PBEsol gives HfZr₃Si₂Ge₂ [Pm] an atomic volume of 17.9 Å^3/atom. LDA predicts that InAu₃Se₂ (indium gold selenide) [Pmmm] has a lowest optical-branch frequency at the BZ center (negative for an imaginary mode) of -104.7 1/cm. PET-OMat-S (machine-learned potential) predicts that ZrTi₂GeO₈ [P2] (uniaxial strain ∥ [010]: -1.5%) has an atomic volume of 12.2 Å^3/atom. r2SCAN gives ScAlN2 [P4/mmm] (+1.6% biaxial strain in the (110) plane, other dimensions held) (remark: without LO-TO splitting) a maximum zone-center phonon frequency (no LO-TO splitting) of 618 1/cm. LAK gives BaPd2P2 [P4/mmm] (remark: doubtful) a density of states within about 0.2 eV of the Fermi energy of 0.277 states/eV per atom. In experiments on Cs2SnI6 (Fm-3m), the volume is 43.67 Å³/atom (293 K, diffraction). PBEsol gives Cs₂SnI₆ (cesium tin iodide) [Fm3̄m] an atomic volume of 42.9 Å^3/atom. Experiment gives unstrained GaP (F-43m) a hole mass of 0.5 m_e (298 K). LDA predicts that zinc-blende GaP (uniaxial strain ∥ [110]: +1%) has a hole effective mass mh* harmonically averaged over directions of 0.209 m_e, a strain energy of 0.873 meV per atom and a uniaxial stress σ (positive in tension) of 1.393 GPa. LDA predicts that Zn2GeSe3 [P3m1] (on the lattice of Zn2GeS3) (remark: doubtful: the gap is so narrow that the bands may be crossed or inverted) has a theoretical energy band gap of 0.03 eV. AM05 gives RhPtAl2 [P4/mmm] (on the lattice of RhNiAl2) a density of states within about 0.2 eV of the Fermi energy of 0.510 states/eV per atom and an average vF of 5.004 10⁵ m/s. r2SCAN gives ordered Hg₀.₂₅Zn₀.₇₅Te [P3m1] (+3% (112̄0) biaxial strain, out-of-plane dimension fixed) (remark: doubtful) a strain energy of 17.20 meV per atom. PET-OMat-S+D3(BJ) (machine-learned potential) predicts that ZrSn₃S₈ (zirconium tin sulfide) [R3̄m] ((0001) in-plane biaxial strain of +1.5%) has a strain energy of 3.183 meV per atom and an average of the two in-plane principal stresses (tension taken as positive) of 1.451 GPa. LDA gives In₄TeSeS₂ [P3m1] a formation energy of -0.49 eV/atom.